Simulation summary

formula, space group, system, theory, remark, mean electron effective mass [m_e], experiment
Ag₂PbSnSe₄, "I4̄, no. 82", +2.25% shear strain between [110] and [001], PBE, doubtful, 0.42, -
PbZnSe2, R3m, -, LDA, -, 0.21, -
ordered SnS₀.₅Se₁.₅, "P3̄m1, no. 164", at 1 GPa, PBE+D3, -, 0.30, -
rubidium cadmium bromide, "Pm3̄m, no. 221", -, WC, -, 0.15, -
Pb2InNbO6, Amm2, -, r2SCAN, doubtful, 0.87, -
ordered Sc₀.₅In₀.₅N, "P6̄m2, no. 187", -, PBEsol, doubtful: the gap is so narrow that the bands may be inverted, 0.11, -
Sc2InGaO6, R3, "+1.5% biaxial strain in the (0001) plane, other dimensions held", r2SCAN+rVV10, -, 0.42, -
BaAl2HfO6, P4/mmm, at 5 GPa, PBE, -, 0.54, -
ordered Na₀.₅Li₀.₅S, "P6̄m2, no. 187", -, PBE+D4, -, 0.49, -
Ta₃VO₁₀, "Pm, no. 6", -, PBEsol, doubtful, 2.47, -
LiMgAlF₆, "P3̄1c, no. 163", -, LDA, -, 0.56, -
In₄Ga₃AlN₈, "P4̄, no. 81", +1% biaxial strain in the (001) plane, PBEsol, -, 0.08, -
Ba2TiMnO6, Fm-3m, -, PBEsol+U, not the ground state; doubtful, 0.28, -
In₂GeSiO₇, "Cm, no. 8", -1% biaxial strain in the (010) plane, r2SCAN, -, 0.32, -
MgSnSe₂, "P4/nmm, no. 129", -, r2SCAN+rVV10, -, 0.49, -
ordered WS₁.₂₅Se₀.₇₅, "Pm, no. 6", +2% biaxial strain in the (001) plane, r2SCAN+D3(BJ), -, 0.43, -
zinc metasilicate, "R32, no. 155", -1% uniaxial strain along [0001], PBEsol, -, 0.32, -
InGa₂B₂As₅, "I4̄m2, no. 119", -, PBEsol, doubtful: the gap is so narrow that the bands may be inverted, 0.07, -
KLiTa₂O₆, "R32, no. 155", -, AM05, -, 0.47, -
KNaMnF₄, "I4mm, no. 107", -, PBEsol, -, 0.56, -
forsterite (magnesium orthosilicate), "Pnma, no. 62", -, PBEsol, -, 0.41, -
H₄PF, "P6₃mc, no. 186", -, PBEsol, -, 0.62, -
ordered Al₀.₅Ga₁.₅O₃, "R3, no. 146", +1% biaxial strain in the (0001) plane, PBE, -, 0.25, -
Sn₂BiTaO₆, "Pmm2, no. 25", -, LDA, -, 0.54, -
Ca₂Zn₃O₅, "Immm, no. 71", -, PBE, -, 0.28, -
SnF4, I4/mmm, +1.6% biaxial strain in the (001) plane, SCAN, -, 0.57, -
LiZnP, F-43m, -, WC, doubtful: the result may have an error that comes from the set-up or the analysis, 0.31, -
PbSrZr₂O₆, "Amm2, no. 38", on the lattice of BaSrZr2O6, PBE, doubtful, 0.91, -
Ba₂ZrTiO₆, "P4/mmm, no. 123", -, LDA, doubtful, 0.65, -
ordered Ge₀.₁₂₅Si₀.₈₇₅, "Amm2, no. 38", +0.5% biaxial strain in the (100) plane, rSCAN, -, 0.33, -
rock-salt silver chloride, -, at 2 GPa, PBE, -, 0.27, AgCl (Fm-3m) at ambient pressure: electron mass = 0.302 m_e
Ba₂HfPbO₆, "P4/mmm, no. 123", -, WC, doubtful, 0.25, -